Simulation summary

Formula, Symmetry, Case, Functional, Remark, Result, experiment
TiFe2PbO6, "R3, No. 146", -, PBE+U, doubtful, conduction-band effective mass 7.09 m_e, -
MoN, P-62m, -, TPSS, -, density of states N(E) averaged over approximately EF ± 0.2 eV 0.815 states/eV per atom, -
TlFe3Te3, "P6_3/m, No. 176", +0.8% uniaxial strain along [0001], CHGNet 0.3.0 (machine-learned potential), -, V/N 24.0 Å3/atom, unstrained TlFe3Te3 (P63/m): volume 22.84 Å³/atom (diffraction)
Au6PdPt, "P4/mmm, No. 123", +2.4% biaxial strain in the (001) plane, EAM (force field), -, V/N 16.6 Å3/atom, -
AuIn4, Ccce, -1% biaxial strain in the (010) plane, vdW-DF2, -, calculated band gap Eg 0.00 eV, -
CdRb2Se2O6, "R-3m, No. 166", -, LDA, -, V/N 16.4 Å3/atom, "volume 17.07 Å³/atom (298 K, diffraction)"
2H-aluminum phosphide, -, -1.2% biaxial strain in the (11-20) plane, GW (G0W0 from LDA), -, calculated band gap Eg 2.52 eV, "unstrained AlP (zincblende, F-43m): band gap 2.52 eV (300 K, indirect)"
beta-copper(I) chloride, -, -, PBE+D3(BJ), doubtful: the result may have an error that comes from the set-up or the analysis, elastic stiffness constant C44 8.12 GPa; νH 0.411; longitudinal sound speed in the polycrystalline material 3.620 km/s; polycrystalline transverse sound velocity 1.408 km/s; Debye temperature from elastic constants 178.1 K, "CuCl (sphalerite, F-43m): Debye temperature 240 K (300 K); CuCl (zincblende, F-43m): Poisson's ratio 0.396 (Hill average from single-crystal stiffnesses, ultrasonic pulse), longitudinal speed of sound 3.512 km/s (Hill average from single-crystal stiffnesses, ultrasonic pulse), transverse speed of sound 1.456 km/s (Hill average from single-crystal stiffnesses, ultrasonic pulse)"
SnCu2Te3, "Cc, No. 9", -, GGA-PBE, -, density 5.869 g/cm³; ⟨dNN⟩ 2.633 Å; unit cell dimension a 7.582 Å; b 13.11 Å; c-axis lattice parameter 7.598 Å; angle β between the conventional lattice vectors a and c 109.6 °, "SnCu2Te3 (cubic, F-43m): density 6.29 g/cm³ (X-ray density, X-ray diffraction)"
AlIn2As3, "Cm, No. 8", Cm order, MACE-MPA-0 (machine-learned potential), -, bulk modulus K 59 GPa, -
Fe2BiTiO6, "R3, No. 146", -, GGA-PBEsol, -, formation enthalpy -1.69 eV/atom, -
FeCo3, "C2/m, No. 12", -, PET-OMat-S (machine-learned potential), -, bulk modulus K 176 GPa, -
zinc chloride, "Ibam, No. 72", -, PBE+D3(BJ), -, conduction-band effective mass 0.45 m_e, -
cubic Laves phase Zn2Hf, -, -, r²SCAN, -, V/N 16.1 Å3/atom, volume 16.34 Å³/atom (diffraction)
CrTiN2, "Imma, No. 74", -, PET-OMat-S (machine-learned potential), -, V/N 9.2 Å3/atom, -
Zr2Hf2C3N, "R-3m, No. 166", -0.8% biaxial strain in the (10-10) plane, PET-OMat-S (machine-learned potential), -, V/N 12.4 Å3/atom, -
InRuLa2O6, "Fm-3m, No. 225", -, LDA, -, magnetization M 0.06 Bohr magnetons per atom, -
Ga4PAs3, "Amm2, No. 38", +3% biaxial strain in the (001) plane, PET-OMat-S (machine-learned potential), without LO-TO splitting, ω_max(Γ) 308 cm⁻¹, -
Zr2HfCN2, "P3m1, No. 156", -, GGA-PBE, -, density of states N(E) averaged over approximately EF ± 0.2 eV 0.291 states/eV per atom, -
AsSbSeTe2, -, sheet, WC, -, "calculated direct gap Eg,dir 0.953 eV", -
V3Al3P8, "R3, No. 146", -, GGA-PBE, -, density of states N(E) averaged over approximately EF ± 0.4 eV 0.412 states/eV per atom; spin polarisation near the Fermi level 82.12 %; largest on-site spin moment 2.498 Bohr magnetons, -
MoSSe, "P6_3mc, No. 186", -0.8% uniaxial strain along [1-100], GFN1-xTB (tight binding), doubtful: it relaxed to a cell whose proportions differ from the given one's by over 8%, hole effective mass (harmonic mean over directions) 1.289 m_e; E_strain 0.486 meV per atom; axial stress under uniaxial loading (tensile positive) -1.033 GPa, -
B1 cadmium selenide, -, -, GGA-PBEsol, -, V/N 22.4 Å3/atom, CdSe (P63mc): volume 28.05 Å³/atom (diffraction)
Ni2CdBr6, -, "2D slab, -2% uniaxial strain in its plane, at right angles to a shortest lattice vector", LDA, -, largest on-site spin moment 1.309 Bohr magnetons; E_strain 2.075 meV per atom; uniaxial stress (tension positive) -0.855 N/m, -
C15b Ni5Zr, -, +1.2% biaxial strain in the (111) plane, EAM (force field), -, E_strain 2.812 meV per atom; average in-plane stress (tensile positive) 3.068 GPa, -
SnTi2O6, "C2, No. 5", -, GLLB-SC, -, "calculated direct gap Eg,dir 6.281 eV", -
LuCsF4, "R-3m, No. 166", -, r²SCAN, -, calculated band gap Eg 6.82 eV, -
wurtzite InP, P63mc, -, r²SCAN, -, elastic stiffness constant C33 136.1 GPa; elastic stiffness constant C44 28.63 GPa, -
Ga3Pd2La, "P6/mmm, No. 191", -, r²SCAN, -, formation enthalpy -0.81 eV/atom, -
copper, "Fm-3m, No. 225", -, GGA-PBEsol, -, V/N 11.3 Å3/atom, volume 11.81 Å³/atom (diffraction)
GeSiO4, "P2, No. 3", -, GGA-PBEsol, -, formation enthalpy -2.28 eV/atom, -
Hf2Se3Te, P-3m1, P3m1 order with 12% unlike pairs, PBE+D3(BJ), -, density of states N(E) averaged over approximately EF ± 0.4 eV 0.187 states/eV per atom; energy per atom referenced to the P3m1-ordered phase with 25% unlike pairs 0.609 meV per atom, -